{"formula": "AlGa2NAs2", "sg": "Imm2", "case": "+2.25% uniaxial strain along [100], other dimensions held", "xc": "GAM", "remark": "without LO-TO splitting", "highest Γ-point phonon frequency [1/cm]": 428}
{"formula": "2H-VS2", "sg": "P63/mmc", "observed": "VS2 (P-3m1): highest zone-centre phonon 390 cm⁻¹ (powder, 5 K, far-infrared absorption in a CsI pellet)", "xc": "HSE06+D3(BJ)", "remark": "without LO-TO splitting", "highest Γ-point phonon frequency [1/cm]": 493}
{"formula": "GaBiO3", "sg": "Pcca", "case": "+1.2% uniaxial strain along [001]", "xc": "DFT-PBEsol", "remark": "without LO-TO splitting", "highest Γ-point phonon frequency [1/cm]": 703}
{"formula": "AlYO3", "sg": "R-3c", "case": "+2.4% biaxial strain in the (0001) plane", "xc": "DFT-PBEsol", "remark": "without LO-TO splitting", "highest Γ-point phonon frequency [1/cm]": 717}
{"formula": "W6AlTa", "sg": "P4/mmm", "xc": "MACE-MPA-0 (machine-learned potential)", "remark": "without LO-TO splitting", "highest Γ-point phonon frequency [1/cm]": 279}
{"formula": "LaSi2NbO8", "sg": "I-4", "xc": "PET-OMat-S+D3(BJ) (machine-learned potential)", "remark": "without LO-TO splitting", "highest Γ-point phonon frequency [1/cm]": 829}
{"formula": "Pb5SeTe4", "sg": "C2/m", "case": "+2% biaxial strain in the (010) plane", "xc": "DFT-PBEsol", "remark": "without LO-TO splitting", "highest Γ-point phonon frequency [1/cm]": 114}
{"formula": "IrCdNaH6", "sg": "F-43m", "case": "at 7.5 GPa", "xc": "PET-OMat-S (machine-learned potential)", "remark": "without LO-TO splitting", "highest Γ-point phonon frequency [1/cm]": 2194}
{"formula": "D022 TaPt3", "sg": "I4/mmm", "xc": "DFT (r2SCAN)", "remark": "without LO-TO splitting", "highest Γ-point phonon frequency [1/cm]": 169}
{"formula": "Cd2Hg2SeTe3", "sg": "Fmm2", "xc": "DFT-PBEsol", "remark": "without LO-TO splitting", "highest Γ-point phonon frequency [1/cm]": 175}
{"formula": "ZnS", "sg": "P3m1", "case": "+0.8% biaxial strain in the (0001) plane", "observed": "unstrained ZnS (F-43m): highest zone-centre phonon 278 cm⁻¹ (at 16 K, by Raman scattering)", "xc": "DFT-PBEsol", "remark": "without LO-TO splitting", "highest Γ-point phonon frequency [1/cm]": 335}
{"formula": "BeTe", "sg": "P42/mnm", "case": "+2% uniaxial strain along [110]", "observed": "BeTe (F-43m): highest zone-centre phonon 461 cm⁻¹ (film, Raman scattering)", "xc": "DFT (r2SCAN)", "remark": "without LO-TO splitting", "highest Γ-point phonon frequency [1/cm]": 500}
{"formula": "SiS2", "sg": "Pna21", "case": "+1.5% biaxial strain in the (001) plane, other dimensions held", "observed": "unstrained SiS2 (bulk chain structure of edge-sharing tetrahedra, Ibam): highest zone-centre phonon 630 cm⁻¹ (Raman)", "xc": "DFT (r2SCAN)", "remark": "without LO-TO splitting", "highest Γ-point phonon frequency [1/cm]": 568}
{"formula": "Zn4SeS2Te", "sg": "Cm", "xc": "Stillinger-Weber (force field)", "remark": "without LO-TO splitting", "highest Γ-point phonon frequency [1/cm]": 431}
{"formula": "CdYCsI6", "sg": "P312", "xc": "PBE0-1/3", "remark": "without LO-TO splitting", "highest Γ-point phonon frequency [1/cm]": 174}
{"formula": "MgLa2GeO6", "sg": "R-3", "case": "+3% uniaxial strain along [11-20], other dimensions held", "xc": "DFT-PBEsol", "remark": "without LO-TO splitting", "highest Γ-point phonon frequency [1/cm]": 672}
{"formula": "ZnMgGeS4", "sg": "I-4", "case": "+2.4% uniaxial strain along [110], other dimensions held", "xc": "DFT-PBEsol", "remark": "without LO-TO splitting", "highest Γ-point phonon frequency [1/cm]": 376}
{"formula": "Si5C3", "sg": "R3m", "case": "-2% uniaxial strain along [0001]", "xc": "DFT (r2SCAN)", "remark": "without LO-TO splitting", "highest Γ-point phonon frequency [1/cm]": 835}
{"formula": "Pt3SiGe4", "sg": "R3m", "xc": "DFT (r2SCAN)", "remark": "without LO-TO splitting", "highest Γ-point phonon frequency [1/cm]": 346}
{"formula": "Ag2InBS4", "sg": "I-4", "case": "+1% biaxial strain in the (001) plane", "xc": "r2SCAN+D3(BJ)", "remark": "without LO-TO splitting", "highest Γ-point phonon frequency [1/cm]": 606}
{"formula": "SnNi2Zr2", "sg": "Cmmm", "case": "-0.75% biaxial strain in the (010) plane", "xc": "hybrid DFT (HSE06)", "remark": "without LO-TO splitting", "highest Γ-point phonon frequency [1/cm]": 255}
{"formula": "InCr2Sc6S3", "sg": "C2/m", "xc": "MACE-MPA-0 (machine-learned potential)", "remark": "not the ground state; without LO-TO splitting", "highest Γ-point phonon frequency [1/cm]": 311}
{"formula": "Ga5PdSc3", "sg": "P-62m", "xc": "hybrid DFT (HSE06)", "remark": "without LO-TO splitting", "highest Γ-point phonon frequency [1/cm]": 251}
{"formula": "L10 PtCo", "sg": "P4/mmm", "case": "+2.4% uniaxial strain along [110]", "xc": "DFT-PBEsol", "remark": "without LO-TO splitting", "highest Γ-point phonon frequency [1/cm]": 222}
{"formula": "As2Se3", "sg": "C2/m", "case": "-1.5% uniaxial strain along [010], other dimensions held", "xc": "MACE-MPA-0+D3(BJ) (machine-learned potential)", "remark": "without LO-TO splitting", "highest Γ-point phonon frequency [1/cm]": 243}
{"formula": "Au2YSi2", "sg": "I4/mmm", "case": "on the lattice of YFe2Si2", "xc": "DFT (LDA)", "remark": "without LO-TO splitting", "highest Γ-point phonon frequency [1/cm]": 742}
{"formula": "Ga3AuPd2Mg3", "sg": "P-62m", "xc": "DFT-PBEsol", "remark": "without LO-TO splitting", "highest Γ-point phonon frequency [1/cm]": 273}
{"formula": "SiC", "sg": "P42/mnm", "observed": "SiC (3-layer polytype, F-43m): highest zone-centre phonon 795 cm⁻¹ (Raman)", "xc": "DFT-PBEsol", "remark": "without LO-TO splitting", "highest Γ-point phonon frequency [1/cm]": 903}
{"formula": "zinc blende CdTe", "sg": "F-43m", "case": "-0.8% uniaxial strain along [110]", "observed": "unstrained CdTe (F-43m): highest zone-centre phonon 141 cm⁻¹ (Raman scattering)", "xc": "bond-order (force field)", "remark": "without LO-TO splitting", "highest Γ-point phonon frequency [1/cm]": 185}
{"formula": "D022 VAl3", "sg": "I4/mmm", "case": "+1% biaxial strain in the (110) plane, other dimensions held", "xc": "MACE-MPA-0 (machine-learned potential)", "remark": "without LO-TO splitting", "highest Γ-point phonon frequency [1/cm]": 329}
{"formula": "TiSn2SiO6", "sg": "R3", "case": "on the lattice of Sn2HfSiO6", "xc": "r2SCAN+rVV10", "remark": "without LO-TO splitting", "highest Γ-point phonon frequency [1/cm]": 707}
{"formula": "ScTe", "sg": "P-6m2", "xc": "DFT (r2SCAN)", "remark": "without LO-TO splitting", "highest Γ-point phonon frequency [1/cm]": 207}